DFT results

formula  space group  system  functional  remark  result  experiment
ZrPd$_{5}$In$_{4}$  P4/mmm  -  r2SCAN meta-GGA  -  volume 17.8 Å³ per atom  -
NbIr$_{8}$(1 1 0)  I4/mmm  17.4 Å thick layer  r2SCAN+SOC  -  density of states within about 0.2 eV of the Fermi level 0.935 states/eV per atom  -
NaLiZnSe2 (110)  C2/m  3.8 Å film  HISS  -  ionization energy 6.11 eV  -
ScAsS$_{3}$  P2$_{1}$/m  -  DFT-LDA  -  electron effective mass 0.60 electron masses  -
Hf4Co7Ge6  Im-3m  Sb substituting for Co (6-fold site), 1 in 14  HSE06 hybrid DFT  -  density of states within about 0.4 eV of the Fermi level 0.497 states/eV per atom  -
Sr$_{3}$Pd$_{8}$Au  C2/m  neutral palladium vacancy defect (6-fold site), 36-atom supercell, referenced to the pure elements  SevenNet-l3i5 (machine-learned potential)  -  formation energy 0.77 eV  -
strontium selenite  P2$_{1}$/m  -  MACE-MPA-0 (machine-learned potential)  -  volume 16.2 Å³ per atom  volume = 15.29 Å³/atom (295 K, diffraction)
VNi$_{3}$(1 0 0)  Pmmn  4.0 Å thick layer  HSE06 hybrid DFT  -  theoretical band gap 0.00 eV  -
YPd$_{2}$Sn(10-10)  P6$_{3}$/mmc  3.9 Å thick layer  r2SCAN meta-GGA  doubtful  density of states within about 0.2 eV of the Fermi level 0.560 states/eV per atom  -
TaPt3Ni  C2/c  (110) surface, 8.5 Å film  r2SCAN+rVV10  -  density of states within about 0.2 eV of the Fermi level 0.873 states/eV per atom  -
Mg2CdZnSe4  I-42m  S substituting for Se, 1 in 16  r2SCAN meta-GGA  -  lattice constant a 5.927 Å; lattice constant c 11.71 Å; mean distance from the doped site to its 4 nearest neighbours 2.471 Å; change in volume per atom -0.889 %  -
MgRh$_{3}$In$_{2}$  P4/mmm  lead incorporated on the indium sublattice, site fraction 1/8  DFT-LDA  doubtful: it includes the strain energy of another functional's geometry  substitution energy 1.23 eV  -
ferroelectric lithium niobate  R3c  arsenic incorporated on the lithium sublattice, site fraction 1/8  DFT-LDA  -  largest spin moment on one atom 0.007 μB  -
Cs2TiClBr5  I4mm  (100) surface, 3.7 Å film  DFT (PBEsol)  -  surface energy 0.11 J/m²  -
Hf$_{2}$ZrPd$_{9}$  P4/mmm  neutral interstitial hydrogen atom, 24-atom supercell, referenced to the pure elements  r2SCAN+SOC  doubtful: it includes the strain energy of another functional's geometry  formation energy 0.70 eV  -
HfGe  Cmcm  -  DFT-LDA  doubtful: it includes the strain energy of another functional's geometry  formation energy -0.72 eV per atom  -
ordered In$_{0.6}$Al$_{0.4}$P$_{0.8}$As$_{0.2}$  Imm2  -  DFT (PBEsol)  -  lowest optical phonon at the zone centre (negative if imaginary) 51.48 cm⁻¹  -
Ta$_{3}$W$_{2}$Mo$_{3}$(1 0 0)  Immm  8.0 Å thick layer  HSEsol  doubtful: it includes the strain energy of another functional's geometry  surface energy 4.01 J/m²  -
WC-type ruthenium monoboride(11-20)  -  5.7 Å thick layer  optPBE-vdW  -  work function 4.56 eV  -
MoSi2-type Au$_{2}$Al(1 0 1)  I4/mmm  12.4 Å thick layer  r2SCAN meta-GGA  -  work function 4.68 eV  -
Ti$_{4}$VN$_{4}$(0 0 1)  I4/m  6.3 Å thick layer  vdW-DF-C09  -  magnetic moment 0.06 μB per atom  -
tritin tetroxide  P2$_{1}$/c  2D form, 2-layer stack  BEEF-vdW  -  hole mass (harmonic mean over directions) 0.802 m_e  -
Cr$_{4}$Ru  -  thin (100)-oriented layer, approx. thickness: 10 Å, orientation: {210} (parent cubic basis)  HSE06 hybrid DFT  -  theoretical band gap 0.00 eV  -
CaNiIn$_{4}$(1 1 0)  Cmcm  8.5 Å thick layer  r2SCAN+rVV10  -  surface energy 1.08 J/m²  -